Calculated properties

crystal  symmetry  case  experiment  theory  volume [Å³ per atom]
orthorhombic ordered ScHf₀.₅Zr₀.₅Ti₂Sb₂  #38  -  -  rev-vdW-DF2  20.4
orthorhombic hafnium vanadium carbide (HfV₂C)  #65  -  -  GGA-PBEsol  13.2
tetragonal intermetallic ZrIrPtZn  #119  -  -  GGA-PBEsol  15.6
Ta2NbMo5  C2/m  -  -  r²SCAN  16.4
monoclinic barium vanadium oxide (Ba₂V₃O₉)  #4  [001] axis strained uniaxially by +1.5%  unstrained Ba2V3O9 (P21): volume 14.70 Å³/atom (diffraction)  GGA-PBEsol  14.8
rhombohedral MgY₂SiO₆  #148  -  -  HSE  10.2
Fe6TlGe  P4/mmm  -  -  r2SCAN+rVV10  13.1
tetragonal Al₂SiTe  #122  -  -  PBE0  26.3
tetragonal Ti₂SiPTe₂  #115  -  -  r2SCAN+D3(BJ)  19.9
tetragonal intermetallic Hf₂Ir  #139  -  -  optPBE-vdW  19.0
tetragonal intermetallic Ta₂Rh  #140  -  -  DFT-LDA  16.4
hexagonal indium gallium antimonide (InGa₂Sb₃)  #186  -  -  DFT-LDA  29.5